First-principles data

* ordered W$_{0.5}$Mo$_{0.5}$S$_2$ in P$\bar{6}$m2, no. 187, biaxially strained by +2.25% in the (0001) plane: optB88-vdW mean atomic volume 19.1 Å³ per atom
* Zn2SSe in P3m1, +1.5% biaxial strain in the (0001) plane: RPBE strain energy 3.580 meV atom⁻¹, mean in-plane normal stress in the tension-positive convention 1.697 GPa
* NiPdSi$_2$ in P2$_1$, no. 4: DFT-PBEsol DOS(E$_F$) 0.252 states/eV per atom
* delafossite PtCoO$_2$, uniaxial strain ∥ [11$\bar{2}$0]: -4.5%: PET-OMat-S (machine-learned potential) strain energy 19.47 meV atom⁻¹, uniaxial stress (tension positive) -13.64 GPa
* CuBiO$_2$ in P4mm, no. 99: PBE+D3(BJ) elastic constant C$_{13}$ 39.68 GPa, elastic constant C$_{33}$ 66.49 GPa, elastic constant C$_{44}$ 10.53 GPa, Poisson's ratio (Voigt–Reuss–Hill average) 0.362, longitudinal acoustic velocity (polycrystalline average) 3.289 km s⁻¹, transverse wave speed c$_T$ in a polycrystalline solid 1.528 km s⁻¹
* hafnium ditelluride in P$\bar{3}$m1, no. 164: optB88-vdW (remark: without LO-TO splitting) highest-frequency Γ mode without LO–TO splitting 165 1/cm
* HfTaC$_2$ in Cm, no. 8: DFT (r2SCAN) ⟨d$_{NN}$⟩ (Ta site, 6-fold coordination) 2.260 angstrom
* Pb3Ge2Se5 in R-3m: DFT-PBEsol calculated band gap 0.00 eV; vs measured: Pb0.6Ge0.4Se (alloy, Fm-3m): band gap 0.4 eV (295 K, optical absorption edge)
* Nb$_4$CN$_3$ in Cmmm, no. 65: SevenNet-0 (machine-learned potential) lowest Γ-point phonon frequency excluding acoustic modes (imaginary reported as negative) -134.8 1/cm
* Zn2SeTe in P-4m2: PET-OMAD-S (machine-learned potential) elastic constant C$_{44}$ 33.28 GPa, Poisson's ratio (Voigt–Reuss–Hill average) 0.301, longitudinal acoustic velocity (polycrystalline average) 3.995 km s⁻¹, transverse wave speed c$_T$ in a polycrystalline solid 2.132 km s⁻¹, elastic Debye temperature θ$_D$ 242.1 K
* PtSi in Fm-3m, at 12 GPa: DFT (r2SCAN) average DOS within approximately ±0.2 eV of the Fermi level 0.368 states/eV per atom, average v$_F$ 10.65 10⁵ m/s, enthalpy difference with respect to the Pnma structure 437.0 meV atom⁻¹
* SiWO$_5$ in Pm, no. 6, biaxially strained by +0.5% in the (001) plane: GLLB-SC calculated band gap 4.24 eV
* SbNb2PO10 in Pm: DFT-PBEsol electron band mass 0.75 m_0
* PdCo$_3$Si$_8$ in Cmmm, no. 65: DFT-PBE calculated band gap 0.00 eV
* Sc3AlO6 in R3, on the lattice of In3AlO6: DFT-PBEsol calculated min. direct gap 4.223 eV
* AgIn in P4/mmm, no. 123, +3% (110) biaxial strain, out-of-plane dimension fixed: DFT (r2SCAN) average distance from each atom to its closest neighbor 3.107 angstrom, distance from indium to the closest atom in its first coordination shell 3.107 angstrom, largest In–ligand distance in the first coordination shell 3.153 angstrom
* TiNbMo$_2$ in Imm2, no. 44, -2.25% (001) biaxial strain, out-of-plane dimension fixed: DFT-PBE average DOS within approximately ±0.2 eV of the Fermi level 0.778 states/eV per atom, strain energy 23.63 meV atom⁻¹, mean in-plane normal stress in the tension-positive convention -10.94 GPa
* alpha-quartz silica in P3$_2$21, no. 154: r²SCANh calculated band gap 7.42 eV; vs measured: band gap 9.0 eV (quartz, approximate)
* MnCoGeSi in P2$_1$, no. 4, +2% (001) biaxial strain, out-of-plane dimension fixed: DFT-PBEsol average distance from each atom to its closest neighbor 2.345 angstrom
* lithium orthoantimonate in I4/mmm, no. 139, biaxially strained by +1.6% in the (001) plane: DFT-PBEsol (remark: without LO-TO splitting) highest-frequency Γ mode without LO–TO splitting 709 1/cm
* cuprite-type silver(I) oxide: PBEsol+SOC elastic constant C$_{11}$ 89.43 GPa, elastic constant C$_{12}$ 87.29 GPa, elastic constant C$_{44}$ -2.33 GPa
* ScSbSeTe$_2$ in Imm2, no. 44: MACE-MPA-0 (machine-learned potential) lowest Γ-point phonon frequency excluding acoustic modes (imaginary reported as negative) -69.31 1/cm
* Sn2GeC in P-4m2: DFT-PBE average DOS within approximately ±0.2 eV of the Fermi level 0.185 states/eV per atom, average v$_F$ 3.835 10⁵ m/s
* ordered In$_{0.75}$Ga$_{0.25}$N in Pm, no. 6, strained +2.4% in shear between [010] and [100]: DFT (r2SCAN) strain energy 1.500 meV atom⁻¹, shear stress τ 1.372 GPa
* Ga5BN3P3 in Cm: DFT-PBEsol ΔH$_f$ -0.16 eV per atom
* HfSi$_3$C$_2$Ge$_2$ in P3m1, no. 156: PET-MAD-S 1.6 (machine-learned potential) mean atomic volume 14.9 Å³ per atom
* AuCuCl$_2$ in P3m1, no. 156: PBE+SOC (remark: doubtful: it includes the strain energy of another functional's geometry) ΔH$_f$ -0.13 eV per atom
* ordered Sn$_{1.5}$Ge$_{2.5}$C in Imm2, no. 44, +3% (001) biaxial strain, out-of-plane dimension fixed: revPBE+D3(BJ) (remark: doubtful: the k-mesh, or the interpolation on it, may be too coarse) average DOS within approximately ±0.2 eV of the Fermi level 0.186 states/eV per atom
* cubic perovskite potassium zinc fluoride, uniaxially strained by -2.4% along [001], zero transverse strain: DFT-PBE lowest Γ-point phonon frequency excluding acoustic modes (imaginary reported as negative) 120.7 1/cm, average high-frequency dielectric constant 2.381, zero-frequency electronic refractive index (directional average) 1.543, double refraction (n$_e$ − n$_o$) -0.001; vs measured: unstrained KZnF3 (Pm-3m): electronic permittivity 2.17 (single crystal, infrared reflectivity at room temperature), refractive index 1.53 (at 589 nm)
* h-ScN in P63/mmc, started as P63/mmc: DFT-PBE ΔH$_f$ -1.82 eV per atom; vs measured: ScN (Fm-3m): formation enthalpy -68 kcal/mol (298 K)
* bismuth telluride in R$\bar{3}$m, no. 166: PBE+D3(BJ) mean atomic volume 33.4 Å³ per atom; vs measured: volume 33.87 Å³/atom (diffraction)
* BiNbN$_2$Cl$_2$ in Cmmm, no. 65: SCAN calculated band gap 0.00 eV